Calculated properties

PET-OMat-S+D3(BJ) (machine-learned potential) run on orpiment (arsenic trisulfide), (010)-plane biaxial strain: -2% finished: volume = 21 Å³/atom [measured: unstrained As2S3 (P21/c): volume = 23.14 Å³/atom (diffraction)]
MACE-MPA-0 (machine-learned potential) run on AlAsInP (Pmm2, #25) finished: volume = 25 Å³/atom
GGA-PBEsol run on Li2RbSeTeTl (Pm, #6) finished: volume = 27 Å³/atom
GGA-PBEsol run on Zn2SiO4 (I-42d) finished: volume = 11 Å³/atom [measured: Zn2SiO4 (R-3): volume = 12.42 Å³/atom (diffraction)]
PET-OMat-S (machine-learned potential) run on BaCuLa2 (R-3m, #166) (remark: doubtful: it relaxed to a cell whose proportions differ from the given one's by over 8%) finished: volume = 39 Å³/atom
r²SCAN run on Y2Ni2Zn (Immm) finished: volume = 18 Å³/atom
r²SCAN run on CaBeZn2S4 (I-42m) finished: volume = 20 Å³/atom
HSE03 run on C2La6SbSn (Fm-3m, #225) finished: volume = 28 Å³/atom